First-principles data

CaPb₃Cu₄As₄F₄ in I4mm by PET-MAD-S 1.6 (machine-learned potential) => S-wave velocity of the polycrystalline material 1.600 km/s, Debye temperature ΘD from the average sound velocity 205.5 K
V3PtN in C2/m, (100) surface, 4.4 Å film by HSE06 (remark: doubtful: it includes the strain energy of another functional's geometry) => surface formation energy 2.67 J/m^2
Sc₂GaAlN₄ (scandium gallium aluminum nitride) in C2/m by MACE-MPA-0 (machine-learned potential) (remark: without LO-TO splitting) => top zone-centre optical mode 609 1/cm
Ca2Au3InAl4 in P-4m2, neutral In-on-Au antisite (5-fold site), 30-atom cell, from the pure elements by PBEsol => defect formation enthalpy ΔHf 1.43 eV
α-Cu₃V₂O₈, Au-for-Cu substitution (4-fold site), 1 of 6 replaced by HSE06 (remark: doubtful: it includes the strain energy of another functional's geometry) => substitution energy E_sub 2.63 eV
Mo-Pd compound MoPd₃ in R-3m, (10-10) surface plane, 7.9 Å thin film by MEAM (force field) => surface formation energy 1.93 J/m^2
Ba-Ca-Mg compound Ba₆CaMg, (100) film, thickness ≈ 10 Å, indexed as {110} in the underlying tetragonal cell, Li substituted for the outermost Ca by HSE06 (remark: doubtful: this k-mesh is coarse for a metal) => work function Φ 2.34 eV
HfFeGe (hafnium iron germanide) in P4/nmm by MACE-MPA-0 (machine-learned potential) => G_VRH 57.75 GPa, isotropic Young's modulus in the Voigt–Reuss–Hill (VRH) scheme 151.4 GPa, elastic modulus C11 186.4 GPa, elastic modulus C12 67.48 GPa, elastic modulus C13 123.5 GPa, elastic modulus C33 253.0 GPa
Pt-Ni-Au compound Pt₃Ni₂Au in P4/mmm, (110) surface plane, 3.9 Å thin film by PBEsol+SOC => surface formation energy 2.15 J/m^2
Sc₃Zn₄Si₂ (scandium zinc silicide) in P-62m, (10-10) surface plane, 16.7 Å thin film by LDA => computed band gap Eg 0.00 eV
(001)-oriented wolframite-type MgWO₄ surface, 9.9 Å thin film by LAK => computed direct band gap 3.890 eV [measured: bulk MgWO4 (wolframite, monoclinic, P2/c): band gap 4.06 eV]
Ca-Pd-Bi compound Ca₆PdBi₂ in P-62m, (10-10) surface plane, 21.7 Å thin film by PBEsol => surface formation energy 0.57 J/m^2
V-Mn-Ir compound V₄MnIr₅ in P4/mmm by SevenNet-l3i5 (machine-learned potential) => elastic modulus C44 154.8 GPa, Poisson's ratio (Hill) 0.320
W-Pd compound WPd₃ in I4/mmm, Li-for-Pd substitution (site 2 of 2), with 3.7% lithium by rMS-RPBEl => density of electronic states g(E) within roughly 0.4 eV on either side of the Fermi level 0.640 states/eV per atom
Li₂H₈AsPC₂O₆ in P2₁ by rVV10 => mean atomic volume 10.3 Å³/atom
GeSi₅ in P6₃mc, neutral vacancy on the Si sublattice (site 3 of 5), 48-atom host supercell, Ge-rich regime by HSE06 (remark: doubtful: it includes the strain energy of another functional's geometry) => defect formation enthalpy ΔHf 3.15 eV
ordered ZnS₀.₂₅Se₀.₇₅ in P-43m, Cl-for-S substitution, 1 of 4 replaced by r2SCAN => substitution energy E_sub 1.74 eV
Ca3CrN3 in Cmcm by HSE06 (remark: doubtful: differences from other cells or methods may come from unequal k-meshes, smearings or other settings) => max. atomic spin moment ms 0.863 Bohr magnetons
CuBC₄N₄ in P-43m, Ti-for-Cu substitution, 1 of 4 replaced by PBEsol => computed widest gap in the density of states around EF 1.670 eV, computed HOMO-LUMO gap 0.000 eV
Pd₃NiSb₈ (palladium nickel antimonide) in R-3, (0001) surface plane, 7.4 Å thin film by r2SCAN => average nearest-neighbor distance 2.656 Å, film thickness (nucleus to nucleus) 6.699 Å, closest atom–atom distance 2.542 Å
Sn₂HgS₃ (tin mercury sulfide) in I4/mmm, (100) surface plane, 7.9 Å thin film by MVS => computed band gap Eg 1.77 eV
Ga₃Al₅As₄Sb₄ in R3m, Si-for-Sb substitution (site 4 of 4), 1 of 12 replaced by PBEsol (remark: doubtful: it relaxed to a cell whose proportions differ from the given one's by over 8%) => total spin moment per cell 0.222 Bohr magnetons, max. atomic spin moment ms 0.030 Bohr magnetons
BaCd2 in Imma, Sr substituting for Ba, 1 in 8 by r2SCAN => density of electronic states g(E) within roughly 0.4 eV on either side of the Fermi level 0.732 states/eV per atom
(11-20)-oriented CrNbCN surface in R3m, 4.6 Å thin film by HSE06 => density of electronic states g(E) within roughly 0.2 eV on either side of the Fermi level 0.210 states/eV per atom, spin polarization near EF 43.32 %, max. atomic spin moment ms 2.341 Bohr magnetons